DFT results

In experiments on NaSbO3 (R-3), the volume is 12.92 Å³/atom (diffraction). With r²SCAN, we obtain for brizziite (NaSbO3) (spin-paired calculation) a volume of 12.9 Å³ per atom.

Calculations on a (100)-oriented surface of aluminum niobium molybdenum oxide (AlNbMoO6) (Cmmm) with r2SCAN+rVV10 yield a specific surface energy of 1.35 J m⁻².

Calculations on calcium hafnium zirconium nitride (CaHf2ZrN4) (R-3m) with r²SCAN yield a ΔH_f of -1.88 eV per atom.

With r2SCAN+rVV10, we obtain for a (100)-oriented surface of calcium gallium selenide (CaGa2Se4) (C2/m) a specific surface energy of 0.12 J m⁻².

With r²SCAN, we obtain for CaSi4O9 (P21/c) a mass density of 2.50 g cm⁻³, a formation energy ΔE_cp relative to the most competing phases of 66 meV atom⁻¹ and a cohesive energy (E_coh) of 6.36 eV per atom.

Calculations on a (111)-oriented surface of Li-Th-Cu compound LiThCu4 (F-43m) with r²SCAN yield a r2SCAN molecular adsorption energy of CH4 of -0.18 eV.

With HSE, we obtain for SnSbTe2I (P321) a theoretical direct band gap of 1.06 eV.

Calculations on Hf9ZrInGa3C6Sb (P3m1) with r²SCAN yield a ΔH_f of -0.84 eV per atom.

With DD-r2SCANH, we obtain for SiS2 (Fdd2) a DD-r²SCANH E_g(min. direct) − E_g(fundamental) of 0.12 eV.

Calculations on indium aluminum nitride (InAlN2) (Pna21) with r²SCAN yield a volume of 12.7 Å³ per atom.

Calculations on interstitial H in AgCu2NbTe4 (P-42m) with the study of a defect (r2SCAN, against HSE06's band edges) yield a defect formation energy E_f (E_F at midgap, most favorable chemical potentials) of 2.01 eV.

With HSE, we obtain for ZnSn(BO3)2 (R-3) a ΔH_f of -2.08 eV per atom.

With HSE, we obtain for Cu2ZnGeO4 (I-42d) (elements: metals) a minimum site-exchange energy of two unlike atoms of 1.81 eV.

Calculations on magnesium manganese molybdenum oxide (Mg8MnMo15O32) (P-1) with r2SCAN+U yield a shear modulus G of 47 GPa and an E-modulus of 127 GPa.

With r2SCAN+rVV10, we obtain for the Ac-Pb compound Ac3Pb4 (Cmcm) a theoretical band gap of 0.00 eV.

With HSE, we obtain for cobalt aluminum oxide (CoAl3O6) (P2) a theoretical direct band gap of 4.45 eV.

Calculations on RbTaTeO6 (Imma) with QSGW yield a theoretical band gap of 5.87 eV.

With r²SCAN, we obtain for the (101) surface of HfNbBC (Cmcm) a specific surface energy of 2.35 J m⁻².

With HSE, we obtain for Ta5V16S40 (Pm) a theoretical band gap of 0.62 eV.

Calculations on magnesium beryllium telluride (Mg2BeTe3) (Cmc21) with r2SCAN+rVV10 yield a mass density of 4.15 g cm⁻³, a formation energy ΔE_cp relative to the most competing phases of 29 meV atom⁻¹ and a cohesive energy (E_coh) of 3.32 eV per atom.

With r2SCAN+rVV10, we obtain for barium ruthenium telluride (Ba6RuTe2) (Fm-3m) a ΔH_f of -0.69 eV per atom.

With HSE, we obtain for Na2AcNiAl21O35 (P-1) a theoretical direct band gap of 5.09 eV.

With r2SCAN+rVV10, we obtain for MgGe2Te3 (P-3m1) a K_0 of 54 GPa.

With r²SCAN, we obtain for CaCdAlSiAs (P3m1) a net magnetic moment μ of 0.00 μ_B/atom.